First-principles data

According to vdW-DF3-opt2, hafnium pentatelluride [Cmcm] has a volume of 33 Å³/atom. As measured, it has a volume of 32.95 Å³/atom (diffraction).